{"compound": "GdBi4CrGe6Te15", "space_group": "P3", "method": "r²SCAN+rVV10", "volume per atom [Å3/atom]": 30.4}
{"compound": "WSn22EuO48", "space_group": "#35", "method": "r2SCAN", "volume per atom [Å3/atom]": 12.3}
{"compound": "Al2GaCoO6", "space_group": "#7", "method": "r2SCAN", "volume per atom [Å3/atom]": 8.8}
{"compound": "CuSr2AsTe", "space_group": "#194", "method": "r²SCAN+rVV10", "volume per atom [Å3/atom]": 27.4}
{"compound": "scandium(III) carbonate (Sc2(CO3)3)", "space_group": "#155", "method": "r2SCAN", "volume per atom [Å3/atom]": 12.0}
{"compound": "BiSe", "space_group": "R-3m", "method": "r²SCAN+D4", "volume per atom [Å3/atom]": 30.0, "measured": "BiSe (Fm-3m): volume = 26.87 Å³/atom (diffraction)"}
{"compound": "Hf10C6As5", "space_group": "#187", "method": "r2SCAN", "volume per atom [Å3/atom]": 15.5}
{"compound": "Zn12Cd4Se15", "space_group": "#217", "method": "r2SCAN", "volume per atom [Å3/atom]": 23.5}
{"compound": "Sc4La4PS10Cl", "space_group": "#1", "method": "r2SCAN", "volume per atom [Å3/atom]": 23.1}
{"compound": "Mg2CuLiRb2Te4", "space_group": "#21", "method": "r²SCAN+rVV10", "volume per atom [Å3/atom]": 30.4}
{"compound": "Zr2Se3S3", "space_group": "#6", "method": "r2SCAN", "volume per atom [Å3/atom]": 23.4}
{"compound": "GaCu6Pt", "space_group": "#225", "method": "r2SCAN", "volume per atom [Å3/atom]": 12.4}
{"compound": "Zr2ThTe", "space_group": "#86", "method": "r2SCAN", "volume per atom [Å3/atom]": 26.0}
{"compound": "Sn8La16Ca7GeO48", "space_group": "#146", "method": "HSE06", "volume per atom [Å3/atom]": 14.3}
{"compound": "TiPtCa2O6", "space_group": "#14", "method": "r²SCAN+rVV10", "volume per atom [Å3/atom]": 11.2}
{"compound": "Ti15GaO32", "space_group": "#8", "method": "r²SCAN+U", "volume per atom [Å3/atom]": 11.5}
{"compound": "HgBaSe2", "space_group": "#26", "method": "r²SCAN+rVV10", "volume per atom [Å3/atom]": 31.0, "measured": "volume = 30.76 Å³/atom (153 K, diffraction)"}
{"compound": "V9Mn8Fe2", "space_group": "I4/mmm", "method": "r2SCAN", "volume per atom [Å3/atom]": 13.0}
{"compound": "Al4InN5", "space_group": "#4", "method": "r2SCAN", "volume per atom [Å3/atom]": 11.3}
{"compound": "YAgSe2", "space_group": "Pnma", "method": "r2SCAN", "volume per atom [Å3/atom]": 25.7}
{"compound": "MgMo3C3", "space_group": "Pm-3m", "method": "r2SCAN", "volume per atom [Å3/atom]": 11.3}
{"compound": "Al3LiNa6Ge2O12", "space_group": "#1", "method": "r2SCAN", "volume per atom [Å3/atom]": 12.3}
{"compound": "IrNd2La", "space_group": "#62", "method": "r2SCAN", "volume per atom [Å3/atom]": 30.6}
{"compound": "Ir7Sc4As6", "space_group": "#229", "method": "revTPSS", "volume per atom [Å3/atom]": 15.8}
{"compound": "W2Ta3Na13Se20", "space_group": "#9", "method": "r²SCAN+rVV10", "volume per atom [Å3/atom]": 27.1}
{"compound": "VSbO5", "space_group": "#19", "method": "r2SCAN", "volume per atom [Å3/atom]": 15.2}
{"compound": "Ta3CdCaTl3O14", "space_group": "#166", "method": "r²SCAN+rVV10", "volume per atom [Å3/atom]": 13.1}
{"compound": "Ta5BiAg6Cs12Te24", "space_group": "#22", "method": "r²SCAN+rVV10", "volume per atom [Å3/atom]": 40.2}
{"compound": "antimony(III) azide (Sb(N3)3)", "space_group": "#148", "method": "r²SCAN+rVV10", "volume per atom [Å3/atom]": 14.0}
{"compound": "magnesium difluoride (MgF2)", "space_group": "#62", "method": "r²SCAN+rVV10", "volume per atom [Å3/atom]": 11.2, "measured": "MgF2 (P42/mnm): volume = 10.73 Å³/atom (diffraction)"}
{"compound": "Cu2B2O3I2", "space_group": "#150", "method": "r2SCAN", "volume per atom [Å3/atom]": 19.7}
{"compound": "Ir4Ba13Na3", "space_group": "#229", "method": "r²SCAN+rVV10", "volume per atom [Å3/atom]": 46.3}